Calculated properties

Task: estimate the OFR2 result for Ca₂CrTaO₆ in C2/m.
Answer: calculated Eg 1.5 eV

Task: estimate the DFT (PBEsol) result for MnIrCoAl in P4/nmm (ε = +2.4% along [001], all other strain components zero) (remark: doubtful).
Answer: MAE (positive for easy axis) 0.333 meV atom⁻¹ and E_MCA/V (easy axis positive) 4.175 MJ/m³

Q: What does r2SCAN+D3(BJ) give for CuGaTe₂ in Pm (under biaxial strain of +0.8% in the (001) plane)?
A: The maximum first-shell Ga–neighbour separation r_max is 2.713 Å and the perpendicular strain ε⊥ along the (001) normal is -0.993 %.

Q: What does optB88-vdW give for TaWIr3Co3 in Amm2 (at 20 GPa)?
A: The magnetic moment is 0.0 μB per atom.

Q: What does CHGNet 0.3.0 (machine-learned potential) give for Y₅LiIn₄ in P4/mmm (at 4 GPa) (remark: doubtful: it relaxed to a cell whose proportions differ from the given one's by over 8%)?
A: The volume per atom is 25 A^3/atom.

Task: estimate the r2SCAN meta-GGA result for BiGaCl₆ in R3̄.
Answer: compression modulus 30 GPa

Task: estimate the PET-OMat-S (machine-learned potential) result for MgMnCu₄Al₂ in P4/mmm (remark: not the ground state).
Answer: ΔHf -0.2 eV atom⁻¹

Q: What does DFT (PBEsol) give for ZnInSiN₃ in Cc (lattice fixed to that of ZnInGeN₃)?
A: The conduction-band effective mass is 0.19 mₑ.

Q: What does DFT (PBEsol) give for Ti₂MoCo₆Al₃ in P4/mmm (remark: doubtful)?
A: The magnetic moment is 0.1 μB per atom.

Q: What does r2SCAN meta-GGA give for Ni3Te2 in Cmcm?
A: The density of electronic states g(E) within roughly 0.2 eV on either side of the Fermi level is 0.672 states/eV per atom.

Q: What does r2SCAN meta-GGA give for Ru₃Ir₃Co in Cm (parallel spins)?
A: The density of electronic states g(E) within roughly 0.4 eV on either side of the Fermi level is 0.981 states/eV per atom, the electron spin polarization in an energy window around EF is -10.77 % and the largest on-site spin moment is 1.995 μB.

Q: What does HSE06 hybrid DFT give for Pb₅HgS₆ in C2/m (under biaxial strain of -0.8% in the (001) plane)?
A: The volume per atom is 26 A^3/atom.

Task: estimate the vdW-DF2 result for PbMo₆C₃Ge₄ in R3m.
Answer: calculated Eg 0.0 eV

Q: What does MVS give for CuAuAl₂Se₄ in I4̄ (at 2 GPa)?
A: The conduction-band effective mass is 0.19 mₑ.

Q: What does OFR2 give for Sr₃Zn₄Si₂ in C2/m (at 3 GPa)?
A: The calculated Eg is 0.0 eV.

Q: What does HSE06 hybrid DFT give for Cu4ZnCdSi2S4Se4 in P1 (+1% uniaxial strain along [010])?
A: The calculated min. direct gap is 1.984 eV.

Task: estimate the GW (G0W0@PBE) result for AlBN₂ in P3m1 (ε_biax = +1.5% in the (0001) plane, all other strains zero).
Answer: calculated min. direct gap 6.351 eV

Q: What does DFT (PBEsol) give for NiVO₄ in P2/c?
A: The density of electronic states g(E) within roughly 0.4 eV on either side of the Fermi level is 0.441 states/eV per atom, the electron spin polarization in an energy window around EF is 34.27 % and the largest on-site spin moment is 0.595 μB.

Task: estimate the PET-OMat-S (machine-learned potential) result for W3Mo3Pt2 in P-4m2.
Answer: compression modulus 261 GPa

Q: What does SevenNet-l3i5 (machine-learned potential) give for MgCdZn₄O₆ in P3m1 (remark: without LO-TO splitting)?
A: The highest phonon wavenumber at q = 0 (without LO–TO splitting) is 579 cm⁻¹.

Task: estimate the MVS result for NiSe2 in C2/m (+3.6% biaxial strain in the (001) plane).
Answer: calculated Eg 0.0 eV

Q: What does DFT-LDA give for Ag4Ir5 in I4/mmm?
A: The density of electronic states g(E) within roughly 0.2 eV on either side of the Fermi level is 0.733 states/eV per atom.

Q: What does rVV10 give for C₆H₅BrN₂ in P1̄ (remark: doubtful)?
A: The harmonic average of the effective mass of holes over crystal directions is 3.403 mₑ.

Q: What does AM05 give for Mg3Be3Se5Te in P3m1?
A: The calculated min. direct gap is 2.078 eV.

Task: estimate the r2SCAN+rVV10+SOC result for ZrP12 in Fm-3m.
Answer: ΔHf 0.8 eV atom⁻¹

Task: estimate the r2SCAN+D3(BJ) result for C₃H₆Se in P2₁/c.
Answer: volumetric mass density 2.097 g/cm^3, mean NN distance 1.179 Å, lattice parameter a 7.497 Å, lattice parameter b 4.844 Å, unit cell dimension c 10.82 Å and lattice parameter β (conventional cell) 102.6 °

Task: estimate the PBEsol+SOC result for Fe₅Ga₂Al in I4/mmm (spin polarization neglected).
Answer: calculated Eg 0.0 eV

Task: estimate the PET-OMat-S (machine-learned potential) result for MnFe6Ni in Pmm2 (remark: without LO-TO splitting).
Answer: highest phonon wavenumber at q = 0 (without LO–TO splitting) 304 cm⁻¹

Q: What does PET-OMAD-S (machine-learned potential) give for Ru4Al5Ge in Cmmm?
A: The volume per atom is 13 A^3/atom.

Q: What does r2SCAN meta-GGA give for α-ThSi2-type LaSi₂?
A: The density of electronic states g(E) within roughly 0.2 eV on either side of the Fermi level is 0.434 states/eV per atom.

Q: What does r2SCAN meta-GGA give for In₃Ga₄P₃Sb₄ in R3m (uniaxially strained by +2.25% along [0001])?
A: The volume per atom is 28 A^3/atom.

Q: What does HSE06 hybrid DFT give for ordered Mg₀.₅Zn₀.₅O in I4̄2d (under biaxial strain of -0.75% in the (001) plane)?
A: The calculated Eg is 3.8 eV.
Measurements on Mg0.5Zn0.5O (alloy, P63mc) find a band gap of 4.5 eV (film).